RbAgHfTe3 (P21/m, No. 11); r²SCAN+rVV10; V/N: 31.8 Å3/atom; vs measured: volume 31.51 Å³/atom (diffraction)